Calculated properties

hexagonal InN, at 1.5 GPa by GFN1-xTB (tight binding) -> minimum optical phonon frequency ω_min at the Γ point (imaginary modes negative) 67.03 cm-1
CaOsO2Se (No. 123), at 6 GPa by DFT-LDA -> calculated E_gap 0.00 eV
CdCu3O4, sheet, on the lattice of CdSn3O4 by DFT (PBEsol) -> mean nearest-neighbour distance 1.883 Å, out-of-plane distance between the outermost atoms 1.394 Å, ⟨d⟩ from the Cu site to its 4 NNs 1.982 Å
Cs3KAg2Sb2 (Pm), +3% biaxial strain in the (001) plane, other dimensions held by DFT (PBE) -> mean nearest-neighbour distance 3.323 Å, shortest Cs–neighbor distance in the first coordination shell 3.915 Å, longest Cs bond length in the first coordination shell 4.892 Å
Rh5PtB6 (No. 155), +0.5% biaxial strain in the (0001) plane by DFT (PBEsol) -> strain component in the direction normal to (0001) -0.768 %
ordered Si0.5Ge2.5N4 (No. 6) by vdW-DF-cx -> calculated E_gap 2.57 eV
AgIn (No. 123), +1% biaxial strain in the (100) plane by PET-OMat-S (machine-learned potential) -> V/N 21.2 Å3/atom
TiMo3N4 (No. 187), +3% biaxial strain in the (11-20) plane by LAK -> density of states N(E) averaged over approximately EF ± 0.2 eV 0.417 states/eV per atom
MnAu2 (No. 139), +3% biaxial strain in the (001) plane by AM05 -> V/N 16.4 Å3/atom
SnGeO4 (P-3m1) by HSE06 hybrid DFT -> calculated E_gap 3.67 eV
alpha-SbO2 by DFT (PBE) -> calculated smallest valence-to-conduction band gap at the same k-point 1.582 eV; vs experimental value: band gap 3.26 eV (powder, UV-vis absorption at room temperature)
ZrNbCN (No. 160) by DFT (PBE) -> density of states N(E) averaged over approximately EF ± 0.2 eV 0.326 states/eV per atom, mean carrier speed at the Fermi energy 6.793 10⁵ m/s
SiSn (R-3m) by GFN1-xTB (tight binding) -> minimum optical phonon frequency ω_min at the Γ point (imaginary modes negative) 37.32 cm-1
Mg2CoAg (P4/mmm) by PET-OMat-S (machine-learned potential) -> minimum optical phonon frequency ω_min at the Γ point (imaginary modes negative) 114.0 cm-1
InSe, sheet, +0.75% biaxial strain in its plane by TPSS -> hole effective mass (harmonic mean over directions) 3.625 m0, elastic strain energy 0.555 meV per atom, average in-plane stress (tensile positive) 0.443 N/m
YNb (No. 187) by r2SCAN meta-GGA -> ΔEf 0.50 eV/atom